Simulation summary

compound & symmetry & system & functional & remark & result & experiment \\
\hline
tetragonal intermetallic CsZnBi & P4/nmm, tetragonal & - & DFT (PBEsol) & - & density of states within about 0.2 eV of the Fermi level 0.160 states/eV per atom; shear modulus (Hill average) 9.50 GPa; Young's modulus (Hill average) 23.73 GPa; elastic constant C11 35.83 GPa; elastic constant C12 7.86 GPa; elastic constant C13 9.82 GPa & - \\
tetragonal intermetallic CrAl & P4/nmm, tetragonal & - & HSE06 hybrid DFT & - & energy of formation 0.36 eV/atom & - \\
rhombohedral intermetallic Pt$_2$Sn$_3$ & R$\bar{3}$c, rhombohedral & - & MACE-MPA-0 (machine-learned potential) & - & energy of formation -0.46 eV/atom & - \\
VPt2S6 & R-3 & spins alternating (10-11) planes & DFT-LDA & - & largest spin moment on one atom 1.056 μB & - \\
rhombohedral rhodium & R$\bar{3}$m, rhombohedral & at 3 GPa & WC & - & density of states within about 0.2 eV of the Fermi level 1.518 states/eV per atom; mean Fermi velocity 4.030 10⁵ m/s & - \\
monoclinic RbCdInI$_4$Br$_2$ & C2, monoclinic & - & r2SCAN meta-GGA & - & calculated band gap 2.38 eV & - \\
InGa4AlN6 & P3 & - & HSE06 hybrid DFT & - & reflectance at 589 nm 15.40 %; refractive index at 589 nm 2.292; extinction coefficient at 589 nm 0.000; refractive index at 193 nm 2.765; extinction coefficient at 193 nm 0.785 & - \\
TaNb6MoC4 & P3m1 & - & PET-OMAD-S (machine-learned potential) & - & energy of formation -0.51 eV/atom & - \\
rhombohedral intermetallic IrCo$_2$NiAl$_4$ & R$\bar{3}$m, rhombohedral & - & MACE-MPA-0 (machine-learned potential) & - & bulk modulus 194 GPa & - \\
trigonal intermetallic W$_2$Ru$_7$Pt & P3m1, trigonal & - & DFT-LDA & - & density of states within about 0.2 eV of the Fermi level 0.861 states/eV per atom & - \\
trigonal calcium astatide & P$\bar{3}$m1, trigonal & - & PET-MAD-S 1.6+D3(BJ) (machine-learned potential) & - & elastic constant C44 7.99 GPa; Poisson's ratio (Hill average) 0.269 & - \\
orthorhombic GaAlPAs & Pmm2, orthorhombic & under biaxial strain of -3% in the (001) plane, other dimensions fixed & MS2 & - & calculated smallest direct gap 1.770 eV & - \\
orthorhombic Si$_{13}$C & Imm2, orthorhombic & - & GAM & - & volume 18.3 Å³/atom & - \\
trigonal ordered Cd$_{0.5}$Mg$_{0.5}$Se & P3m1, trigonal & - & r2SCAN meta-GGA & - & volume 27.6 Å³/atom & - \\
monoclinic Na$_5$InF$_8$ (sodium indium fluoride) & C2/m, monoclinic & - & HSE06 hybrid DFT & - & calculated smallest direct gap 6.707 eV & - \\
orthorhombic sodium iron trifluoride & Cmcm, orthorhombic & +2% strain applied along the [010] axis & SevenNet-0 (machine-learned potential) & doubtful: it relaxed to a cell whose proportions differ from the given one's by over 8% & volume 12.6 Å³/atom & unstrained NaFeF3 (Cmcm): volume = 11.95 Å³/atom (300 K, diffraction) \\